{"compound": "NaCuMnSe2", "space_group": "Cm", "system": "neutral Mn vacancy, 30-atom cell", "method": "BEEF-vdW", "remark": "doubtful: the moment doesn't fit the electron count, so bands are partly filled on this k-mesh", "computed widest gap near the Fermi level [eV]": 0.732, "computed gap between filled and empty levels [eV]": 0.000}
{"compound": "ordered Sn0.75Ge0.25S0.75Se1.25", "space_group": "Pm", "method": "DD-RSH-CAM", "computed widest gap near the Fermi level [eV]": 1.183, "computed gap between filled and empty levels [eV]": 1.183}
{"compound": "Cu2HgSiSe4", "space_group": "Pmn21", "system": "Fe substituting for Cu, 1 in 8", "method": "CAM-B3LYP", "remark": "doubtful", "computed widest gap near the Fermi level [eV]": 2.998}
{"compound": "Fr2TlTaO4", "space_group": "Imm2", "system": "S_{O} defect (5-fold site), S doping level: 6.25%", "method": "HSE06 hybrid DFT", "computed widest gap near the Fermi level [eV]": 4.571, "computed gap between filled and empty levels [eV]": 4.571}
{"compound": "Cu2SiS3", "space_group": "Cm", "method": "r2SCAN+rVV10", "computed widest gap near the Fermi level [eV]": 1.517, "computed gap between filled and empty levels [eV]": 1.517, "measured": "Cu2SiS3 (Cc): band gap = 2.56 eV (powder)"}
{"compound": "Sr3GeO5", "space_group": "P-43m", "method": "HSE06 hybrid DFT", "computed widest gap near the Fermi level [eV]": 3.847, "computed gap between filled and empty levels [eV]": 3.847}
{"compound": "BeCN2", "space_group": "I-42d", "system": "Sb_{Be} defect, sublattice concentration 1/12", "method": "HISS", "remark": "doubtful", "computed widest gap near the Fermi level [eV]": 2.295}
{"compound": "cubic pyrochlore Ca2Nb2O7", "system": "Ag_{Ca} defect, sublattice concentration 1/8", "method": "r2SCAN+D3(BJ)-ATM", "computed widest gap near the Fermi level [eV]": 1.356, "computed gap between filled and empty levels [eV]": 0.556, "measured": "undoped Ca2Nb2O7 (phase not stated): band gap = 4.3 eV (powder)"}
{"compound": "In3B2As4Sb", "space_group": "P1", "method": "HSE06 hybrid DFT", "computed widest gap near the Fermi level [eV]": 0.555, "computed gap between filled and empty levels [eV]": 0.555}
{"compound": "Cu2SnCl6", "space_group": "R3", "system": "I substituting for Cl (site 2 of 2), 1 in 24", "method": "optPBE-vdW", "computed widest gap near the Fermi level [eV]": 2.456, "computed gap between filled and empty levels [eV]": 0.414}
{"compound": "YTaO4", "space_group": "Pmn2_1", "system": "V_{Y}× defect, cell size N_atoms = 24", "method": "HSE06 hybrid DFT", "computed widest gap near the Fermi level [eV]": 2.701, "computed gap between filled and empty levels [eV]": 2.701, "net spin moment of the cell [μB]": 3, "largest spin moment on one atom [μB]": 0.889, "measured": "undoped YTaO4 (phase not stated): optical gap = 5.2 eV (luminescence excitation spectrum)"}
{"compound": "ordered Ge0.25Si0.75", "space_group": "P3m1", "system": "B_{Si} defect (site 3 of 6), sublattice concentration 1/24", "method": "r2SCAN meta-GGA", "computed widest gap near the Fermi level [eV]": 0.476, "computed gap between filled and empty levels [eV]": 0.000}